First-principles data

HSE06 gives rhombohedral ordered Sn1.5GeSi0.5N4 (space group R3m, rhombohedral) an elastic tensor component C13 of 107.6 GPa, an elastic tensor component C33 of 500.3 GPa, an elastic tensor component C44 of 139.2 GPa, a Poisson's ratio from the Hill-averaged bulk and shear moduli of 0.228, a Vickers hardness predicted by an empirical model of 23.35 GPa and an isotropic aggregate VP of 7.995 km s⁻¹.

PET-MAD-S 1.6 (machine-learned potential) gives PbCd3Se2Te2 (space group Amm2) (remark: without LO-TO splitting) a highest optical phonon frequency at Γ of 187 1/cm.

PET-OMAD-S (machine-learned potential) gives cubic SnIrMgLi (space group F-43m, cubic) (remark: without LO-TO splitting) a highest optical phonon frequency at Γ of 355 1/cm.

PBEsol predicts that rhombohedral RuKSe2 (space group R3m, rhombohedral) has an atomic volume of 22.3 Å³/atom.

HSE06 predicts that rhombohedral SnPbSSe (space group R3m, rhombohedral) (+1.6% (0001) biaxial strain) has an atomic volume of 27.4 Å³/atom.

PET-OMAD-S (machine-learned potential) gives rhombohedral Ga5PN3Sb (space group R3m, rhombohedral) an atomic volume of 15.8 Å³/atom.

r2SCAN gives orthorhombic AlAgO2 ([001]–[010] shear strain: +1.2%) (remark: without LO-TO splitting) a highest optical phonon frequency at Γ of 871 1/cm. As measured, unstrained AlAgO2 (3-layer polytype, R-3m) has a highest zone-centre phonon of 711 cm⁻¹ (powder, Raman).

r2SCAN+SOC predicts that trigonal Zn2Cu2MgSr (space group P-3m1, trigonal) has an E_form of -0.17 eV per atom.

r2SCAN predicts that orthorhombic ordered Sc0.25Ga0.25Al0.5N (space group Pmm2, orthorhombic) (under biaxial strain of +2% in the (001) plane, other dimensions fixed) has a low-frequency dielectric constant of 10.3.

WC predicts that tetragonal ZnMoTa2 (space group P4/mmm, tetragonal) has a calculated energy band gap of 0.00 eV.

optB86b-vdW predicts that Si3C (space group C2/m) (-1.5% biaxial strain in the (001) plane) has a density of states within about 0.2 eV of the Fermi energy of 0.267 states/eV per atom.

PBEsol gives Sn2Si2CGe3 (space group Pmm2) a transverse sound velocity vt of the polycrystalline aggregate of 2.769 km s⁻¹ and a θD from the mean sound velocity of 332.1 K.

HSE06 predicts that tetragonal Zn4BeS5 (space group I-4m2, tetragonal) has a calculated smallest direct gap of 3.671 eV, a hole eff. mass (directional harmonic avg.) of 0.439 m_e, a G_VRH of 38.96 GPa, a Young's modulus (Voigt–Reuss–Hill average) of 100.4 GPa, an elastic tensor component C11 of 138.6 GPa and an elastic tensor component C12 of 34.31 GPa.

PET-OMat-S+D3(BJ) (machine-learned potential) gives rhombohedral ordered Hg0.8Zn0.2Se0.4Te0.6 (space group R3m, rhombohedral) (remark: without LO-TO splitting) a highest optical phonon frequency at Γ of 177 1/cm.

PBEsol predicts that tetragonal Ga2Ti4VTa (space group I4/mmm, tetragonal) (+2% (001) biaxial strain) has a total magnetic moment per atom of 0.19 μB/atom.

HSE06 predicts that cubic In2V6N (space group Fm-3m, cubic) has a density of states within about 0.2 eV of the Fermi energy of 0.651 states/eV per atom.

r2SCAN+D3(BJ) gives kesterite-type SnZnCu2Se4 (uniaxial strain ε = -3% along [001]) (remark: doubtful: the gap is so narrow that the bands may be crossed or inverted) a calculated energy band gap of 0.08 eV. In experiments on unstrained SnZnCu2Se4 (I-4), the band gap is 1.0 eV (direct).

LAK predicts that hexagonal SnNi2Sb (space group P-6m2, hexagonal) (+2.4% (0001) biaxial strain) has a density of states within about 0.2 eV of the Fermi energy of 0.507 states/eV per atom, an average electron speed at the Fermi level of 6.536 10⁵ m/s, an energy difference ΔE with respect to the unstrained lattice of 12.65 meV per atom and an avg. in-plane stress (+ = tension) of 4.489 GPa.

r2SCANh gives monoclinic ordered CuGaS0.5Te1.5 (space group C2, monoclinic) ([100]–[010] shear strain: +1.8%) a calculated smallest direct gap of 1.413 eV, an energy difference ΔE with respect to the unstrained lattice of 1.081 meV per atom and a shear stress of 0.774 GPa.

r2SCAN predicts that MoSi2-type PdTi2 (uniaxial strain ∥ [100]: -2.25%, transverse dimensions constant) (remark: without LO-TO splitting) has a highest optical phonon frequency at Γ of 328 1/cm.

r2SCAN+D4 gives CaMg2Se3 (space group Immm) a hole eff. mass (directional harmonic avg.) of 0.449 m_e.

HSE12s predicts that cubic Pb (space group Im-3m, cubic) has a calculated energy band gap of 0.00 eV. Experiment gives Pb (Fm-3m) a band gap of 0 eV (a metal, no gap).

rVV10 predicts that orthorhombic CoTeI (space group Pmmn, orthorhombic) (uniaxial strain ε = +1.6% along [100]) (remark: without LO-TO splitting) has a highest optical phonon frequency at Γ of 227 1/cm.

PBEsol gives rhombohedral CdPb4STe4 (space group R3m, rhombohedral) an E_form of -0.38 eV per atom.